Calculated properties

Ga2AlP2As (P3m1) / DFT-PBE / hole mass (harmonic mean over directions): 0.183 m_e / shear modulus (Hill average): 46.28 GPa / Young's modulus (Hill average): 114.7 GPa / elastic constant C11: 143.4 GPa / elastic constant C12: 43.03 GPa
CaF2-type CoSi2 / DFT (LDA) (remark: without LO-TO splitting) / top optical phonon: 349 cm⁻¹
ordered W0.5Mo0.5O3 (Pm) / DFT (LDA) / calculated smallest direct gap: 2.233 eV
Mg2SnGeO6 (R3) / rigid-ion Morse (force field) / shear modulus (Hill average): 78.96 GPa / Young's modulus (Hill average): 204.3 GPa / elastic constant C11: 328.5 GPa / elastic constant C12: 130.3 GPa / elastic constant C13: 85.12 GPa / elastic constant C33: 251.3 GPa
ordered Mg0.75Zn0.25O (Pmm2) / PBE0@PBE / calculated smallest direct gap: 5.185 eV
MgZnSi2O6 (Cm) / MACE-MPA-0 (machine-learned potential) / energy of formation: -2.62 eV per atom
Nb2CN (P4/mmm) / DFT-PBEsol / density of states within about 0.4 eV of the Fermi level: 0.414 states/eV per atom
NaFeO2 (sodium iron oxide) (C2/m), (100) plane strained biaxially by +1% / SevenNet-0+D3(BJ) (machine-learned potential) / energy relative to the unstrained cell: 1.366 meV/atom / mean in-plane stress, positive in tension: 2.013 GPa
HfNF (P-1), (001) plane strained biaxially by +2% / DFT-PBE / energy relative to the unstrained cell: 5.830 meV/atom / mean in-plane stress, positive in tension: 3.538 GPa
GaAlP2 (P3m1), -0.8% uniaxial strain along [0001] / PET-MAD-S 1.6 (machine-learned potential) / energy relative to the unstrained cell: 0.730 meV/atom / uniaxial stress, positive in tension: -1.394 GPa
ordered Hf0.5Ti0.5S2 (I41/amd) / DFT-PBEsol / hole mass (harmonic mean over directions): 0.862 m_e
fcc Ni / rSCAN / net moment: 0.71 μB per atom [observed: saturation moment per atom 0.6 μB (bulk)]
CrFeSb2 (P-3m1) / MACE-MPA-0 (machine-learned potential) / volume: 18.9 Å³ per atom
InBNAs (P3m1) / DFT (LDA) / energy of formation: 0.29 eV per atom
ordered Sc0.5Al0.5N (P3m1) / LDA (VWN) (remark: doubtful) / hole mass (harmonic mean over directions): 8.125 m_e
ordered W0.5Mo0.5S2 (P-6m2), (0001) plane strained biaxially by +1% / GFN1-xTB (tight binding) / energy relative to the unstrained cell: 2.277 meV/atom / mean in-plane stress, positive in tension: 2.073 GPa
GeCSe4 (Cc) / PW91 / energy of formation: 0.29 eV per atom
NbMoN2 (niobium molybdenum nitride) (R-3m) / rev-vdW-DF2 / calculated band gap: 0.00 eV
B4N3P (P-6m2) / HSE06@PBE / calculated band gap: 0.38 eV
InBP2 (P-4m2), (001) plane strained biaxially by +2% / LAK / calculated band gap: 0.94 eV
B1 ZnO / PBEsol+U / highest zone-centre vibration of the computed cell: 515.7 cm⁻¹
low-temperature Na2Ti3Cl8 / revTPSS (remark: doubtful) / mean electron mass: 4.40 electron masses
Nb2S5 (niobium sulfide) (Cmmm) / PET-MAD-S 1.6 (machine-learned potential) / energy of formation: -0.76 eV per atom
ordered Sn0.1Si0.4Ge0.5 (I-4m2) / DFT (LDA) (remark: without LO-TO splitting) / top optical phonon: 404 cm⁻¹
FeS (P4/nmm), at 2 GPa / DFT-PBEsol (remark: doubtful) / volume: 15.1 Å³ per atom [observed: FeS (P4/nmm) at ambient pressure: volume 16.98 Å³/atom (diffraction)]
RuAgCu intermetallic (Imm2), at 3 GPa / DFT (LDA) / density of states within about 0.2 eV of the Fermi level: 1.138 states/eV per atom / mean Fermi velocity: 3.354 10⁵ m/s
BaO (barium oxide) (P4/nmm) / PET-MAD-S 1.6+D3(BJ) (machine-learned potential) (remark: without LO-TO splitting) / top optical phonon: 304 cm⁻¹ [observed: BaO (Fm-3m): highest zone-centre phonon 146 cm⁻¹ (infrared TO mode)]
Na2BiSbO6 (R3), (0001) plane strained biaxially by -1% / DFT-PBE / energy relative to the unstrained cell: 2.308 meV/atom / mean in-plane stress, positive in tension: -2.363 GPa
CdZnSSe (P3m1), -1.5% biaxial strain in the (0001) plane / Stillinger-Weber (force field) / energy relative to the unstrained cell: 4.469 meV/atom / mean in-plane stress, positive in tension: -2.041 GPa
PdCrO2 (palladium chromium oxide) (C2/m), (001) plane strained biaxially by +3% / DFT-PBE / density of states within about 0.4 eV of the Fermi level: 0.310 states/eV per atom / largest spin moment on one atom: 2.692 μB / energy relative to the unstrained cell: 14.24 meV/atom / mean in-plane stress, positive in tension: 6.681 GPa [observed: PdCrO2 (R-3m): ordered moment 2.2 μB (for Cr, at 2 K, by neutron diffraction, on a single crystal)]
α-cristobalite-like CO2 (P41212), -1.2% biaxial strain in the (001) plane / PET-OMat-S (machine-learned potential) / energy relative to the unstrained cell: 2.354 meV/atom / mean in-plane stress, positive in tension: -4.093 GPa
Li2HOI (Pnma) / PBEsol+D3(BJ) / mean electron mass: 0.40 electron masses